Computed values

formula & symmetry & system & functional & remark & volume per atom [A^3/atom] & experiment \\
\hline
As2 Mg1 O4 & C2/m & - & PBEsol & doubtful: two programs disagree under PBEsol & 14.2 & - \\
Be4 Se5 Zn1 & I-4m2 & - & r²SCAN & - & 18.2 & - \\
C1 Hf1 N3 Zr3 & Pm-3m & - & PBEsol & - & 11.9 & - \\
Cd1 In1 Ti10 & C2/m & [100] axis strained uniaxially by -3% & r²SCAN & - & 17.6 & - \\
Lu1 O4 Sb1 & P2/c & - & HSE06 & - & 12.5 & - \\
F6 Hg1 Rb1 Sc1 & P312 & [11-20] axis strained uniaxially by +1.2% & PBEsol & - & 19.2 & - \\
Ag1 B2 Cu1 S4 & I-4 & under biaxial strain of +2.4% in the (100) plane & LDA & - & 14.8 & - \\
MoPt2 & Immm & -0.8% biaxial strain in the (100) plane & PBEsol & - & 14.7 & unstrained MoPt2 (Immm): volume = 14.77 Å³/atom (diffraction) \\
N4 Nb1 Ti1 Zr2 & I4/mmm & - & r²SCAN & - & 11.2 & - \\
Bi2 Cd1 K2 Rb2 & R-3m & - & PET-OMat-S (machine-learned potential) & - & 51.1 & - \\
Se3 Te1 Zn4 & Pmm2 & - & r²SCAN & - & 24.1 & - \\
Ti3 W1 & Pm-3n & - & r2SCAN+SOC & - & 16.6 & - \\
Cd3 S7 Zn4 & R3m & - & r2SCAN+rVV10 & - & 21.7 & - \\
Mo2 Se5 Te3 W2 & P3m1 & - & rVV10 & - & 23.2 & - \\
Al4P3As & R-3m & - & HSE12s & - & 16.4 & - \\
Cu1 Ge1 Si1 Ti1 & P4/nmm & - & MS-B86bl & - & 14.3 & - \\
AlB2-type VB$_{2}$ & P6/mmm & - & AM05 & - & 7.6 & volume = 7.82 Å³/atom (diffraction) \\
N4 Ru1 Ti1 W2 & Pmm2 & - & PBEsol & - & 10.0 & - \\
Ga1 In2 Zr1 & I4/mmm & - & r²SCAN & - & 20.6 & - \\
Au1 Ta1 & P4/nmm & [100] axis strained uniaxially by +2.4% & HSE06 & - & 17.6 & - \\
Ga2 La1 Si2 & P-3m1 & - & HSE06 & - & 21.8 & - \\
Cs3 F1 Te1 & Pm-3m & - & r²SCAN & - & 40.0 & - \\
B2 RhAl & Pm-3m & -1% uniaxial strain along [110] & PET-OMat-S (machine-learned potential) & - & 13.5 & - \\
Al3 As1 Ga1 N3 & P3m1 & - & rVV10 & - & 14.2 & - \\
Hf1 Ni1 S4 Zr1 & Cm & - & PBEsol & - & 18.4 & - \\
Rb2 S1 Sb2 Se3 & P1 & - & PET-OMAD-S (machine-learned potential) & - & 34.7 & - \\
Ag1 O3 Se1 & P-1 & - & r2SCAN+D3(BJ) & doubtful: it relaxed to a cell whose proportions differ from the given one's by over 8% & 16.0 & - \\
Hg5Zn2Se7 & I-4m2 & - & r²SCAN & - & 27.4 & - \\
GaAl2N3 & P4/nmm & at 10 GPa & PBEsol & - & 8.4 & - \\
Ag2GaAlSe4 & I-4 & - & PET-OMat-S+D3(BJ) (machine-learned potential) & - & 24.5 & - \\
Ag1 Bi3 O6 & P2/m & - & HSE06 & - & 15.4 & - \\
Cd4Zn2Se2Te3S & P1 & - & Stillinger-Weber (force field) & - & 28.3 & - \\